First-principles data

calcium thioaluminate (CaAl2S4) in Fd-3m, #227 by PBEsol => E_form -1.3 eV atom⁻¹
Nb5P6 in P6_3/mcm, #193 by PBEsol => atomic volume 16 Å³ per atom
rock-salt CdTe in Fm-3m, -2.25% uniaxial strain along [110], other dimensions held by PBE => calculated VBM–CBM gap 0.0 eV; vs measured: unstrained CdTe (F-43m): band gap 1.44 eV (298 K)
Ni2Lu5Sb in I4/mcm, #140 by PBE => atomic volume 23 Å³ per atom
Nb2Si3C4Ge in R3m, #160 by rev-vdW-DF2 => atomic volume 13 Å³ per atom
barium iron tantalate (Ba2FeTaO6) in P4/mmm, #123 by LAK (remark: not the ground state) => DOS within ~0.2 eV of E_F 0.095 states/eV per atom, electron spin polarization in an energy window around E_F -57.92 %, largest on-site spin moment 4.089 μB
Ni4Li3NaO8 in C2/m, #12 by PBE+U => total magnetic moment per atom 0.2 Bohr magnetons per atom
BaHg in Pm-3m, +2% biaxial strain in the (001) plane by optB86b-vdW (remark: doubtful) => E_strain 4.415 meV per atom
NbTiSr2O6 in P4/mmm, #123, +3% equibiaxial strain in (001) by PBEsol => atomic volume 13 Å³ per atom
NiCoFe6 in Amm2, #38 by vdW-DF (remark: doubtful: it includes the strain energy of another functional's geometry) => E_form 0.0 eV atom⁻¹
NbCrS4, nanosheet, using the CrNbSe4 cell parameters by LDA => DOS within ~0.2 eV of E_F 0.567 states/eV per atom, electron spin polarization in an energy window around E_F 35.77 %, largest on-site spin moment 2.487 μB
Al6PAs2Sb3 in P3m1, #156, +0.75% equibiaxial strain in (0001) by LDA => atomic volume 25 Å³ per atom
polar orthorhombic zirconium dioxide, uniaxial strain ε = -0.8% along [001] by r2SCAN+rVV10 => atomic volume 11 Å³ per atom; vs measured: unstrained ZrO2 (Pca21): volume 11.28 Å³/atom (diffraction)
Co9NbTaTi in P4mm, #99, biaxially strained by +2.4% in the (001) plane, cell otherwise fixed by PBEsol => DOS within ~0.4 eV of E_F 1.244 states/eV per atom, mean biaxial stress (tension positive) 12.30 GPa
Tl2SnCl6 in Fm-3m, at 1 GPa by CHGNet 0.3.0 (machine-learned potential) => atomic volume 29 Å³ per atom; vs measured: Tl2SnCl6 (Fm-3m) at ambient pressure: volume 27.53 Å³/atom (diffraction)
MnDy4S7 in Cm, #8 by PBE => atomic volume 22 Å³ per atom
SiGeO4 in I-4m2 by MACE-MPA-0 (machine-learned potential) => isotropic shear modulus μ (Hill approximation) 106.0 GPa, Young's modulus (Voigt–Reuss–Hill average) 265.7 GPa, second-order elastic constant C11 355.3 GPa, second-order elastic constant C12 103.4 GPa, second-order elastic constant C13 116.8 GPa, second-order elastic constant C33 246.2 GPa
NbTaLiNaO6 in R3, #146 by PBEsol => E_form -2.6 eV atom⁻¹
Ga6P2AsSb3 in Pmm2, #25 by PET-OMAD-S (machine-learned potential) => bulk modulus K 59 GPa
lutetium stannate (Lu2Sn2O7) in C2/m, #12 by PBEsol => electron effective mass m* 0.38 m_e
L10 NiFe in P4/mmm by LDA => DOS within ~0.2 eV of E_F 0.742 states/eV per atom, average electron speed at the Fermi level 3.983 10⁵ m/s, electron spin polarization in an energy window around E_F -4.89 %, largest on-site spin moment 2.334 μB; vs measured: NiFe (alloy, Fm-3m): ordered moment 2.6 μB (for Fe, neutron diffuse scattering)
Zn2SnGeO6 in R3 by HSE06 => calculated VBM–CBM gap 3.2 eV
MgTe in Fm-3m by r2SCAN => atomic volume 26 Å³ per atom; vs measured: MgTe (P63mc): volume 33.00 Å³/atom (diffraction)
Pb3S2Te in I4/mmm, #139, uniaxial strain ε = -1.5% along [001] by PET-OMat-S (machine-learned potential) => atomic volume 30 Å³ per atom
ordered In0.5Ga0.5Sb in P4/mmm, #123 by SevenNet-0 (machine-learned potential) (remark: without LO-TO splitting) => highest Γ-point phonon frequency 95 cm-1
ZrNiCu in P-62m by PBE => atomic volume 15 Å³ per atom
VMgPBr in P4/mmm, #123 by r2SCAN (remark: doubtful: it includes the strain energy of another functional's geometry) => E_form -0.6 eV atom⁻¹
Cs2PtH3F3 in Fmm2 by r2SCAN => calculated minimum direct band gap 3.319 eV
Bi2Te in P-3m1, +1.5% biaxial strain in the (0001) plane, other dimensions held by PBE (remark: doubtful) => DOS within ~0.4 eV of E_F 0.556 states/eV per atom
TaMoSe4 in P-6m2, #187 by rev-vdW-DF2 => atomic volume 21 Å³ per atom
V3NbTa2N6 in P-6, #174, +2% equibiaxial strain in (0001) by vdW-DF-C09 (remark: doubtful: the average over energy may be far from the value at the Fermi level itself, and can even change the other way) => DOS within ~0.4 eV of E_F 0.240 states/eV per atom
Cu2CsCl3 in Cmcm, #63 by HSE03 => calculated minimum direct band gap 3.497 eV; vs measured: Cu2CsCl3 (Cmcm): optical gap 4.33 eV (film, 90 K, optical absorption)